Br$_{2}$Hg (Cmc2$_{1}$) by r2SCAN+D3(BJ) => cell length b 6.874 Å, unit cell dimension c 12.52 Å, theoretical density 6.189 g/cc; vs experimental value: a = 4.628, b = 6.802, c = 12.476 Å (on the paper's own axes), density 6.109 g/cm³ (rhombic, 298 K)
BiISe (P2$_{1}$/m) by HSE06+D3 => cell length b 4.231 Å, unit cell dimension c 7.535 Å, theoretical density 6.260 g/cc, nearest-neighbor distance averaged over all atoms 2.931 Å, cell angle beta (conventional cell) 92.70 degrees; vs experimental value: BiISe (Pnma): density 7.16 g/cm³ (298 K, X-ray)
C$_{18}$H$_{10}$Cl$_{2}$N$_{2}$O$_{4}$ (P2$_{1}$/c) by rVV10 (remark: doubtful) => cell length b 3.765 Å
OSn (Pmn2$_{1}$), -1% isotropic strain within the (100) plane by r2SCAN+D3(BJ) (remark: doubtful) => cell length b 5.684 Å, unit cell dimension c 4.005 Å
monoclinic benzene (C$_{6}$H$_{6}$), at 0.5 GPa by HSE06+D3 => cell length b 5.475 Å, theoretical density 1.188 g/cc, nearest-neighbor distance averaged over all atoms 1.083 Å, shortest H–neighbor distance in the first coordination shell 1.082 Å, distance from hydrogen to the furthest atom in its first coordination sphere 1.083 Å
C$_{8}$O$_{4}$Te$_{2}$ (Pnnm), +1% isotropic strain within the (001) plane by HSE06+D3 (remark: doubtful: two programs disagree under rVV10) => cell length b 8.953 Å